Calculated properties

crystal, space group, theory, volume [Å^3/atom], experiment
Bi2Se3, "C2/m, no. 12", r2SCAN+D3(BJ), 29, Bi2Se3 (R-3m): volume = 28.38 Å³/atom (diffraction)
Al3TiAg3Co, "P2, no. 3", DFT (PBEsol), 15, -
HfZrVS6, P312, rVV10, 21, -
Ta8Sc, "I4/mmm, no. 139", PET-OMAD-S (machine-learned potential), 18, -
InAuPdY, "F-43m, no. 216", DFT (PBEsol), 20, -
GaRh6Mo, "P4/mmm, no. 123", HSE06 hybrid DFT, 14, -
HfTa2WSi2, Fmm2, DFT (PBEsol), 16, -
Fr5HF4, "I4/m, no. 87", r2SCAN+D4, 30, -
Bi2AgNi, "P-3m1, no. 164", r2SCAN meta-GGA, 23, -
SnSc2SrO6, "R3, no. 146", r2SCAN meta-GGA, 13, -
CuInTe2, Pmn21, PET-OMat-S+D3(BJ) (machine-learned potential), 30, CuInTe2 (I-42d): volume = 29.33 Å³/atom (diffraction)
RuKO3, "R-3m, no. 166", r2SCAN meta-GGA, 14, -
Zn2BeTeSe2, "Cm, no. 8", HSE06 hybrid DFT, 23, -
Ga2Te5, "C2/m, no. 12", DFT-LDA, 29, -
Cs2I3BrF2, "I4mm, no. 107", r2SCAN+rVV10, 36, -
Co6Mg3AlSi2, Immm, MS0, 11, -